Formula, Space group, System, Theory, Calculated E_gap [eV], experiment
Rb2TlLuCl6 (rubidium thallium lutetium chloride), No. 123, -, PBEsol, 0.33, -
intermetallic Ta4Mo3, No. 139, "under uniaxial strain of +2% in the [100] direction, other dimensions fixed", PBEsol, 0.00, -
ordered Sr1.5Ca2.5NiS6, No. 155, "(11-20) biaxial strain, ε∥ = -2.4%, ε⊥ = 0", WC, 0.27, -
TaTiNb4Ge4, P4/m, +2.25% biaxial strain in the (110) plane, PBEsol+DMFT, 0.00, -
intermetallic Hf6PdSn, No. 143, -, HSE06, 0.00, -
intermetallic NiCuAl2, No. 123, under biaxial strain of +2% in the (001) plane, HSE06, 0.00, -
C4H12Si, Pnma, at 6 GPa, DD-r²SCANH, 9.80, -
BiAlCl6, R-3, -, r2SCAN, 3.67, -
monoclinic In2Ge2O7, -, strained +4.5% in shear between [001] and [010], r²SCAN-L, 2.21, unstrained In2Ge2O7 (C2/m): band gap 4.43 eV
rhombohedral LaFeO3, R-3c, -2% uniaxial strain along [11-20], PBEsol, 0.00, -
Bi2OS2, No. 129, under biaxial strain of -0.75% in the (001) plane, LDA, 0.90, "unstrained Bi2OS2 (tetragonal layered, CeOBiS2 type, P4/nmm): band gap 0.99 eV (powder, diffuse reflectance)"
Sn3SSe2Te3, P3m1, on the lattice of Pt3SSe2Te3, rev-vdW-DF2, 0.00, -